Computed values

- monoclinic arsenic(III) telluride: rVV10 lattice parameter along the a axis 14.54 Å, lattice parameter b 4.137 Å, lattice constant c 10.18 Å, lattice parameter β (conventional cell) 96.65 ° [lab value: a = 14.4 Å (300 K, on the paper's own axes)]
- D022 Pt$_3$V [No. 139], In dopant on a vanadium site (In$_{\mathrm{V}}$), 1 in 9: r²SCAN lattice parameter along the a axis 3.880 Å, lattice constant c 7.916 Å, doped-site bond distance d$_{avg}$, averaged over the 12 nearest neighbours 2.826 Å, relative change in mean atomic volume 1.087 %
- BaPdCl4 [Pbcn], Sb substituting for Pd, 1 in 4: r²SCAN lattice parameter along the a axis 7.204 Å, lattice parameter b 12.96 Å, lattice constant c 7.293 Å, doped-site bond distance d$_{avg}$, averaged over the 4 nearest neighbours 2.603 Å, relative change in mean atomic volume 3.389 %
- marcasite-type ruthenium dinitride: PBEsol lattice parameter along the a axis 4.063 Å, lattice parameter b 4.857 Å, lattice constant c 2.673 Å [lab value: a = 4.073, b = 4.888, c = 2.707 Å (on the paper's own axes)]
- orthorhombic PbTi$_2$Ba$_3$O$_9$ [No. 38]: r²SCAN lattice parameter along the a axis 12.09 Å, lattice parameter b 5.895 Å, lattice constant c 5.957 Å
- tetragonal cobalt distannide [No. 140], Ni dopant on a Sn site (Ni$_{\mathrm{Sn}}$), 6.25% Ni: r²SCAN lattice parameter along the a axis 6.295 Å, lattice constant c 5.391 Å, doped-site bond distance d$_{avg}$, averaged over the 15 nearest neighbours 3.198 Å, relative change in mean atomic volume -1.174 %
- cubic stannic oxide [No. 205], Si dopant on an O site (Si$_{\mathrm{O}}$), 1 in 16: r²SCAN lattice parameter along the a axis 5.235 Å, doped-site bond distance d$_{avg}$, averaged over the 3 nearest neighbours 2.180 Å, relative change in mean atomic volume 8.018 %
- tetragonal Ga$_3$InMg$_4$Ba$_2$ [No. 115], Tl dopant on an In site (Tl$_{\mathrm{In}}$), 1 in 4: r²SCAN lattice parameter along the a axis 4.797 Å, lattice constant c 11.72 Å, doped-site bond distance d$_{avg}$, averaged over the 4 nearest neighbours 2.882 Å, relative change in mean atomic volume 0.077 %
- monoclinic BaP$_3$ [No. 14], K dopant on a Ba site (K$_{\mathrm{Ba}}$), 1 in 8: r²SCAN lattice parameter along the a axis 6.559 Å, lattice parameter b 7.749 Å, lattice constant c 8.254 Å, doped-site bond distance d$_{avg}$, averaged over the 10 nearest neighbours 3.438 Å, relative change in mean atomic volume -0.297 %
- trigonal AlAuNiHf [No. 164], Ta dopant on a Hf site (Ta$_{\mathrm{Hf}}$), 1 in 8: r²SCAN lattice parameter along the a axis 4.236 Å, lattice constant c 8.302 Å, average distance from the dopant site to its nearest neighbor 2.435 Å, relative change in mean atomic volume -0.637 %
- ZrSnS4 [P21], V substituting for Zr, 1 in 4: r²SCAN lattice parameter along the a axis 6.326 Å, lattice parameter b 5.902 Å, lattice constant c 6.966 Å, doped-site bond distance d$_{avg}$, averaged over the 7 nearest neighbours 2.589 Å, relative change in mean atomic volume -1.780 %
- hexagonal BiIn$_2$Ni$_3$ [No. 187]: r²SCAN lattice parameter along the a axis 5.313 Å, lattice constant c 4.366 Å
- Y2NbFeSi2 [P-4m2], Ru substituting for Fe, 1 in 4: r²SCAN lattice parameter along the a axis 3.959 Å, lattice constant c 7.535 Å, doped-site bond distance d$_{avg}$, averaged over the 8 nearest neighbours 2.693 Å, relative change in mean atomic volume -0.029 %
- trigonal Zn$_2$CdMgS$_4$ [No. 156], P dopant on a S site (P$_{\mathrm{S}}$) (next to 3 Cd and 1 Zn), 25% P: r²SCAN lattice parameter along the a axis 3.869 Å, lattice constant c 13.32 Å, doped-site bond distance d$_{avg}$, averaged over the 4 nearest neighbours 2.492 Å, relative change in mean atomic volume -0.637 %
- triclinic NbSe$_2$IBr [No. 2]: r2SCAN+D3(BJ) lattice parameter along the a axis 6.782 Å, lattice parameter b 6.936 Å, lattice constant c 7.715 Å, ρ 5.421 g/cm^3, average nearest-neighbor distance 2.584 Å, mean interlayer d-spacing 6.807 Å
- rhombohedral Sn$_2$RbKO$_3$ [No. 166]: HSE06 lattice parameter along the a axis 6.114 Å, lattice constant c 14.70 Å, ρ 4.293 g/cm^3, average nearest-neighbor distance 2.331 Å, mean interatomic distance between oxygen and its 2 nearest neighbouring atoms 2.048 Å
- CsB3H8 [Cmcm]: HSE06 lattice parameter along the a axis 7.513 Å, lattice parameter b 8.716 Å, lattice constant c 8.957 Å
- monoclinic Pt$_2$SnTiS$_8$ [No. 10]: r2SCAN+rVV10 lattice parameter along the a axis 6.201 Å, lattice parameter b 3.544 Å, lattice constant c 10.89 Å
- trigonal Pd$_4$Co$_7$Fe [No. 156]: PBEsol lattice parameter along the a axis 2.598 Å, lattice constant c 24.80 Å
- orthorhombic Tl$_2$CaO$_4$ [No. 63], In dopant on a Tl site (In$_{\mathrm{Tl}}$), 1 in 12: r²SCAN lattice parameter along the a axis 3.322 Å, lattice parameter b 11.03 Å, lattice constant c 10.52 Å, doped-site bond distance d$_{avg}$, averaged over the 6 nearest neighbours 2.218 Å, relative change in mean atomic volume -0.666 %
- orthorhombic Pd$_3$S [No. 63], Br dopant on a S site (Br$_{\mathrm{S}}$), 1 in 8: r²SCAN lattice parameter along the a axis 7.463 Å, lattice parameter b 5.392 Å, lattice constant c 6.349 Å, doped-site bond distance d$_{avg}$, averaged over the 6 nearest neighbours 2.501 Å, relative change in mean atomic volume 1.204 %
- tetragonal AlGa$_4$Cu [No. 140]: r²SCAN lattice parameter along the a axis 6.234 Å, lattice constant c 10.13 Å
- rhombohedral Nb$_5$TiC$_3$ [No. 146]: r²SCAN lattice parameter along the a axis 5.399 Å, lattice constant c 14.89 Å
- MgCu2SiSe4 [Pmn21], Sn substituting for Se (site 1 of 3), 6.25% Sn: r²SCAN lattice parameter along the a axis 7.774 Å, lattice parameter b 6.950 Å, lattice constant c 6.600 Å, doped-site bond distance d$_{avg}$, averaged over the 4 nearest neighbours 2.618 Å, relative change in mean atomic volume 1.447 %
- monoclinic BiYCl$_6$ [No. 5]: r2SCAN+D3(BJ) lattice parameter along the a axis 6.934 Å, lattice parameter b 11.97 Å, lattice constant c 6.361 Å
- orthorhombic AlPd$_2$ [No. 62], Au dopant on a Pd site (Au$_{\mathrm{Pd}}$) (site 2 of 2), 1 in 16: r²SCAN lattice parameter along the a axis 5.442 Å, lattice parameter b 4.079 Å, lattice constant c 7.829 Å, doped-site bond distance d$_{avg}$, averaged over the 13 nearest neighbours 2.817 Å, relative change in mean atomic volume 0.827 %
- tetragonal InHfMg$_2$ [No. 123], Cd dopant on an In site (Cd$_{\mathrm{In}}$), 1 in 8: r²SCAN lattice parameter along the a axis 4.321 Å, lattice constant c 4.500 Å, doped-site bond distance d$_{avg}$, averaged over the 12 nearest neighbours 3.085 Å, relative change in mean atomic volume -0.128 %
- Mn3Ge [P63/mmc]: PBEsol lattice parameter along the a axis 5.086 Å, lattice constant c 4.106 Å, ρ 8.573 g/cm^3, average nearest-neighbor distance 2.477 Å, minimum nearest-neighbour distance 2.455 Å [lab value: a = 5.36, c = 4.32 Å (hexagonal DO19)]
- M'-yttrium tantalate [No. 13], Bi dopant on a Ta site (Bi$_{\mathrm{Ta}}$), 1 in 4: HSE06 lattice parameter along the a axis 5.143 Å, lattice parameter b 5.498 Å, lattice constant c 5.325 Å, doped-site bond distance d$_{avg}$, averaged over the 6 nearest neighbours 2.100 Å, relative change in mean atomic volume 1.759 %
- monoclinic TaLaN$_2$O [No. 11], Ge dopant on a N site (Ge$_{\mathrm{N}}$) (4-fold site), 1 in 12: HSE06 lattice parameter along the a axis 5.740 Å, lattice parameter b 3.924 Å, lattice constant c 8.228 Å, average distance from the dopant site to its nearest neighbor 2.548 Å, relative change in mean atomic volume -0.113 %
- monoclinic Al$_3$GaW$_3$Ge$_2$ [No. 5]: r²SCAN lattice parameter along the a axis 4.829 Å, lattice parameter b 8.358 Å, lattice constant c 6.672 Å, ρ 10.45 g/cm^3, average nearest-neighbor distance 2.603 Å, lattice parameter β (conventional cell) 90.37 °
- MnAl [Pm-3m], As substituting for Mn, 1 in 16: PBEsol lattice parameter along the a axis 2.932 Å, doped-site bond distance d$_{avg}$, averaged over the 8 nearest neighbours 2.583 Å, relative change in mean atomic volume 1.930 %